Simulation summary

According to DFT-PBEsol, alpha-Ti (P63/mmc) has an a of 2.901 Å, a cell parameter along the c axis of 4.590 Å, a D$_{calc}$ of 4.752 g/cm^3, a mean nearest-neighbour (NN) spacing of 2.841 Å and an avg. distance from Ti to its 12 NNs of 2.871 Å. In experiments on Ti (P63/mmc), a = 2.95, c = 4.683 Å (293 K) and the density is 4540 kg/m³ (at STP). At the sX-LDA level, SnGeSi4 (P3m1) (+1.6% uniaxial strain along [0001]) shows a calculated VBM–CBM gap of 0.00 eV. According to DFT-PBEsol, NbO$_2$F (Imma) has a calculated smallest valence-to-conduction band gap at the same k-point of 1.921 eV. When NbO2F (alloy, Pm-3m) is measured, the band gap is 3.2 eV. According to DFT-PBEsol, Ba$_3$Ca$_3$Se$_5$S (Cm) has an aggregate compressional wave velocity V$_P$ of 4.273 km/s, a S-wave velocity of the polycrystalline material of 2.452 km/s and a Debye characteristic temperature from elastic data of 262.7 K. At the DFT-r2SCAN level, CrB-type ScSi (Cmcm) (remark: without LO-TO splitting) shows a highest Γ-point phonon frequency of 394 cm⁻¹. According to PBEsol+D3(BJ), BaCd$_2$ (Fd$\bar{3}$m) has a formation energy per atom of -0.31 eV atom⁻¹. At the r2SCANh level, RbK2Nb3O9 (P3m1) shows a calculated VBM–CBM gap of 3.59 eV. At the DFT-r2SCAN level, CaAgGa$_2$Si (Imm2) shows a volume of 19.3 A^3/atom. According to DFT-r2SCAN, In$_6$NP$_4$As (R3) (biaxially strained by -1% in the (0001) plane) has a lowest optical phonon frequency at Γ (imaginary shown as negative) of 53.59 cm⁻¹. According to DFT-PBEsol, TaW$_5$ (Cmmm) (under uniaxial strain of -3.6% in the [001] direction, other dimensions fixed) (remark: without LO-TO splitting) has a highest Γ-point phonon frequency of 247 cm⁻¹. At the MS1 level, V$_2$PdSi$_2$ (Immm) shows a DOS within ~0.2 eV of E$_F$ of 0.480 states/eV per atom. At the DFT-r2SCAN level, InGa6P7 (Imm2) (+2.4% biaxial strain in the (001) plane, other dimensions held) shows a calculated smallest valence-to-conduction band gap at the same k-point of 1.621 eV. According to PET-OMAD-S (machine-learned potential), CdAgCu (I4mm) (remark: doubtful: it relaxed to a cell whose proportions differ from the given one's by over 8%) has a volume of 15.8 A^3/atom. At the HSE03 level, RbAcSeTe (R3m) (same cell size and shape as KAcSeTe) shows a calculated smallest valence-to-conduction band gap at the same k-point of 2.879 eV. According to DFT-r2SCAN, rock-salt BaO (Fm-3m) (-0.5% biaxial strain in the (001) plane) has a volume of 21.1 A^3/atom. According to PET-MAD-S 1.6 (machine-learned potential), Ca$_2$Rh$_3$Zn (R$\bar{3}$m) has an arithmetic mean of the Voigt and Reuss shear moduli of 48.31 GPa, an E$_{Hill}$ of 127.6 GPa, a c$_{11}$ of 194.0 GPa, a c$_{12}$ of 88.94 GPa, a c$_{13}$ of 74.23 GPa and a c$_{33}$ of 205.2 GPa.